Computed values

| compound | space group | system | method | remark | result | experimental value |
|---|---|---|---|---|---|---|
| As4S3Te3 | Cm, #8 | - | r²SCAN+rVV10 | - | directionally averaged hole effective mass (harmonic mean) 0.465 m_0 | - |
| MnAg2F6 | C2/m, #12 | - | PET-OMat-S (machine-learned potential) | without LO-TO splitting | highest optical phonon frequency at Γ 516 cm⁻¹ | - |
| Sn2CuLu | P4/nmm, #129 | - | DFT-PBEsol | - | min. optical phonon freq. at Γ (imag. as negative) 52.27 cm⁻¹ | - |
| D022 Pd3Nb | - | -1.2% biaxial strain parallel to (001) | DFT-PBEsol | - | volume 14.8 A^3/atom | unstrained Pd3Nb (I4/mmm): volume 15.01 Å³/atom (diffraction) |
| AgK2Cs3Sb2 | R-3m, #166 | -1.2% biaxial strain parallel to (10-10) | MACE-MPA-0 (machine-learned potential) | - | volume 41.6 A^3/atom | - |
| monoclinic ZrO2 | P21/c | +2.25% shear strain between [100] and [010] | DFT (r2SCAN) | doubtful | directionally averaged hole effective mass (harmonic mean) 2.590 m_0 | - |
| Mo3Nb5 | P4/mmm, #123 | - | r²SCAN+rVV10 | doubtful: it includes the strain energy of another functional's geometry | formation energy from the elements -0.12 eV/atom | - |
| OsLiCl6 | R-3m, #166 | pressurized to 1 GPa | DFT (r2SCAN) | - | volume 27.7 A^3/atom | - |
| Ni9CoFe2 | P4/mmm, #123 | - | DFT (r2SCAN) | - | calculated band gap 0.00 eV | - |
| PbSb2O6 | P-31m | -3% biaxial strain in the (0001) plane | DFT (r2SCAN) | - | volume 14.3 A^3/atom | unstrained PbSb2O6 (P-31m): volume 14.54 Å³/atom (diffraction) |
| Au2Ag5 | I4/mmm, #139 | +2% biaxial strain in (100), no Poisson relaxation | SevenNet-l3i5 (machine-learned potential) | - | ΔE vs. the undeformed cell 9.593 meV per atom; avg. in-plane stress (+ = tension) 4.017 GPa | - |
| PbCaLi2Cl6 | R3, #146 | under uniaxial strain of +1.5% in the [0001] direction | DFT (r2SCAN) | doubtful | directionally averaged hole effective mass (harmonic mean) 2.650 m_0 | - |
| copper | I4/mmm, #139 | - | CHGNet 0.3.0 (machine-learned potential) | - | volume 11.9 A^3/atom | Cu (Fm-3m): volume 11.60 Å³/atom (diffraction) |
| HfKTe2 | R3m, #160 | - | hybrid DFT (HSE06) | - | formation energy from the elements -1.01 eV/atom | - |
| Al4InBAs6 | Cm, #8 | - | DFT (r2SCAN) | - | formation energy from the elements -0.36 eV/atom | - |
| Ba2BiBr | R-3m | on the lattice of Ba2BiI | DD-RSH-CAM | - | calculated minimum direct band gap 1.756 eV | - |
| Rb2TlPO4 | Imm2 | on the lattice of K2TlPO4 | RS-DDH | - | energy at which optical absorption first reaches 10 per micrometre 6.614 eV; R at 589 nm 7.071 %; refractive index at 589 nm 1.724; Im(ñ) at 589 nm 0.000; refractive index at 193 nm 2.202; Im(ñ) at 193 nm 0.024 | - |
| CuW4Nb2Ta | R-3m, #166 | - | DFT (r2SCAN) | - | volume 16.2 A^3/atom | - |
| Pt2Mo3 | P63/mmc, #194 | - | SevenNet-0 (machine-learned potential) | - | volume 18.5 A^3/atom | - |
| Sc2Te3 | R-3c | - | MACE-MPA-0 (machine-learned potential) | - | formation energy from the elements -1.22 eV/atom | - |
| PtS2O8 | C2/m, #12 | - | TM | - | electron band mass 2.18 m_0 | - |
| cerium fluorosulfide | P63/mmc, #194 | - | DFT-PBEsol | - | spin polarization P close to the Fermi level 96.81 %; maximum site-projected spin moment 0.922 μ_B | - |
| LaNi3PtAl6 | Amm2 | - | DFT (r2SCAN) | - | formation energy from the elements -0.72 eV/atom | - |
| SrZnOTe | P63mc | - | DFT-PBEsol | - | volume 22.9 A^3/atom | - |